Q: What does PET-OMAD-S (machine-learned potential) give for cubic AuGa3 (#225)?
A: The energy of formation is 0.0 eV/atom.

Q: What does r2SCAN+D3(BJ) give for Si5C7 (Cm) (remark: doubtful: it includes the strain energy of another functional's geometry)?
A: The energy of formation is 0.4 eV/atom.

Q: What does PBEsol give for rhombohedral Ga2SbAs (#160)?
A: The energy of formation is -0.2 eV/atom.

Task: estimate the optB88-vdW result for rock salt ZrN (#225).
Answer: energy of formation -2.0 eV/atom
When ZrN (Fm-3m) is measured, the formation enthalpy is -368.2 kJ/mol (cubic, 298 K).

Q: What does r2SCAN give for C49 HfSi2 (Cmcm) (remark: doubtful: it includes the strain energy of another functional's geometry)?
A: The energy of formation is -0.6 eV/atom.

Task: estimate the MACE-MPA-0 (machine-learned potential) result for hexagonal ScGa3N4 (#187).
Answer: energy of formation -0.6 eV/atom

Q: What does r2SCAN give for orthorhombic PbHfO3 (#38) (remark: doubtful: it includes the strain energy of another functional's geometry)?
A: The energy of formation is -2.9 eV/atom.

Q: What does LDA give for tetragonal LuNaSSe (#109) (remark: doubtful: it includes the strain energy of another functional's geometry)?
A: The energy of formation is -1.7 eV/atom.

Q: What does PET-OMAD-S (machine-learned potential) give for elpasolite Cs2NaLaCl6?
A: The energy of formation is -2.0 eV/atom.
Experimentally, it has a formation enthalpy of -2391 kJ/mol, or -2.478 eV/atom (ideal cryolite (elpasolite), cubic, single crystal, 298 K, solution calorimetry with thermochemical cycle).

Q: What does PBE give for cubic KNaTiF6 (#216)?
A: The energy of formation is -3.2 eV/atom.

Task: estimate the SevenNet-l3i5 (machine-learned potential) result for Hf2TaGeO8 (Pmm2).
Answer: energy of formation -2.7 eV/atom

Q: What does PET-MAD-S 1.6+D3(BJ) (machine-learned potential) give for monoclinic ScSbSeTe2 (#8)?
A: The energy of formation is -0.8 eV/atom.